rhombohedral Sr₈Sb₁₀O₂₇ in R3̄, no. 148 by DFT-r2SCAN => atomic volume 14.6 Å³/atom
rhombohedral Y₆MoO₁₂ in R3̄, no. 148 by DFT-HSE06 => atomic volume 13.4 Å³/atom
double perovskite NiMnIn₂O₆ by DFT-HSE06 => atomic volume 10.3 Å³/atom
monoclinic ZnN₂H₄Te in P2₁, no. 4 by r2SCAN+D4 => atomic volume 12.9 Å³/atom; vs measured: volume 13.15 Å³/atom (293 K, diffraction)
hexagonal HfReSi in P6̄2m, no. 189 by DFT-r2SCAN => atomic volume 15.7 Å³/atom
MnP-type molybdenum monoarsenide by DFT-r2SCAN => atomic volume 16.3 Å³/atom
rhombohedral Ba₂CdTeO₆ in R3̄, no. 148 by r2SCANh => atomic volume 14.6 Å³/atom
trigonal calcium magnesium nitride (CaMg₂N₂) in P3̄m1, no. 164 by r2SCAN+rVV10 => atomic volume 13.0 Å³/atom
orthorhombic SrCaMnTiO₆ in Pma2, no. 28 by r2SCAN+U => atomic volume 11.2 Å³/atom
cubic MgAuIn in F4̄3m, no. 216 by DFT-r2SCAN => atomic volume 22.3 Å³/atom
RbCO2N4 in C2/c by DFT-HSE06 => atomic volume 15.2 Å³/atom; vs measured: volume 13.92 Å³/atom (153 K, diffraction)
monoclinic sodium zinc orthosilicate (Na₂ZnSiO₄) in Pc, no. 7 by r2SCANh => atomic volume 12.4 Å³/atom; vs measured: volume 12.51 Å³/atom (diffraction)
cubic KBaLaWO₆ in F4̄3m, no. 216 by DFT-HSE06 => atomic volume 15.8 Å³/atom
monoclinic Mg₂CdTe₃ in Cc, no. 9 by DFT-r2SCAN => atomic volume 34.2 Å³/atom
monoclinic Sn₄SiS₆ in Cc, no. 9 by r2SCAN+rVV10 => atomic volume 26.6 Å³/atom
hexagonal vanadium diselenide (VSe₂) in P6̄m2, no. 187 by r2SCAN+rVV10 => atomic volume 20.5 Å³/atom
Ba3CdTa2O9 in P-3m1 by DFT-r2SCAN => atomic volume 14.6 Å³/atom
orthorhombic CsYZnTe₃ in Cmcm, no. 63 by r2SCAN+rVV10 => atomic volume 35.6 Å³/atom; vs measured: volume 35.46 Å³/atom (153 K, diffraction)
rhombohedral Cu₂CdSn₃S₈ in R3̄m, no. 166, spin polarization neglected by DFT-r2SCAN => atomic volume 21.9 Å³/atom
tetragonal La₂Rh₂Sn in P4/mbm, no. 127 by DFT-r2SCAN => atomic volume 23.3 Å³/atom
tetragonal Sc₈InS₄ in I4/m, no. 87 by DFT-r2SCAN => atomic volume 20.7 Å³/atom
tetragonal Pt₅Au₄ in I4/mmm, no. 139 by DFT-r2SCAN => atomic volume 16.2 Å³/atom
rhombohedral Mg₃In₂S₆ in R3, no. 146 by r2SCAN+rVV10 => atomic volume 24.4 Å³/atom
monoclinic AuSe₂ in P2₁/c, no. 14 by DFT-HSE06 => atomic volume 29.4 Å³/atom